Calculated properties

- rock salt indium mononitride: r²SCAN mean atomic volume 12.6 Å³ per atom; vs measured: InN (P63mc): volume = 15.39 Å³/atom (diffraction)
- ordered Cs$_{0.75}$Rb$_{0.25}$I [Cmmm]: SCAN calculated minimum direct band gap 4.364 eV
- Bi$_2$Sb$_4$O$_8$Se [P$\bar{1}$]: GGA-PBEsol (remark: without LO-TO splitting) ω$_{max}$(Γ) 663 cm^-1
- Rb2CdHgSb2 [P-6m2]: r²SCAN lattice constant a 4.859 angstrom, cell parameter along the c axis 10.99 angstrom, density 5.376 g/cc, mean nearest-neighbour distance 3.176 angstrom
- ordered In$_{0.25}$Ga$_{0.5}$Al$_{0.25}$Sb [P$\bar{4}$2m]: r²SCAN calculated bandgap 0.47 eV
- Nb$_3$Mo$_5$ [Im$\bar{3}$m]: r²SCAN (remark: without LO-TO splitting) ω$_{max}$(Γ) 264 cm^-1
- ZnLaNi$_2$As$_2$ [P$\bar{3}$m1]: SevenNet-0 (machine-learned potential) enthalpy of formation -0.67 eV per atom
- Mo2Al [P63/mmc]: HSE DOS near E$_F$ (about ±0.2 eV) 0.662 states/eV per atom
- ordered K$_{0.75}$Na$_{0.25}$Cl [Cmmm]: r2SCAN+D4 lowest zone-center optical phonon frequency (negative if imaginary) 62.66 cm^-1, ⟨ε$_∞$⟩ 2.301, polarization-averaged long-wavelength refractive index 1.517
- CsScSe$_2$ [R$\bar{3}$m]: GGA-PBEsol Debye temperature from elastic wave velocities 248.0 K
- ScPdGe [P$\bar{6}$2m]: MACE-MPA-0 (machine-learned potential) enthalpy of formation -0.95 eV per atom
- WMnMoAl [F$\bar{4}$3m]: GGA-PBEsol C$_{12}$ 173.8 GPa, C$_{44}$ 111.5 GPa, maximum local spin moment 1.576 μB, VRH Poisson's ratio 0.317, isotropic aggregate V$_P$ 5.635 km s⁻¹, transverse sound velocity v$_t$ of the polycrystalline aggregate 2.915 km s⁻¹
- Rb$_2$Sc$_2$F$_4$Br$_3$Cl [I4mm]: r²SCAN enthalpy of formation -3.11 eV per atom
- Cu$_2$TeBr$_6$ [R$\bar{3}$]: rVV10 lowest zone-center optical phonon frequency (negative if imaginary) 41.99 cm^-1
- BaHfSb$_2$O$_8$ [P$\bar{3}$m1]: TASK (remark: doubtful) hole effective mass (harmonic mean over directions) 2.898 m_0
- FeB-type hafnium monosilicide [Pnma], [010]–[100] shear strain: +1.12%: optPBE-vdW DOS near E$_F$ (about ±0.2 eV) 0.227 states/eV per atom, E(ε) − E(0) 0.943 meV atom⁻¹, τ$_{shear}$ 1.565 GPa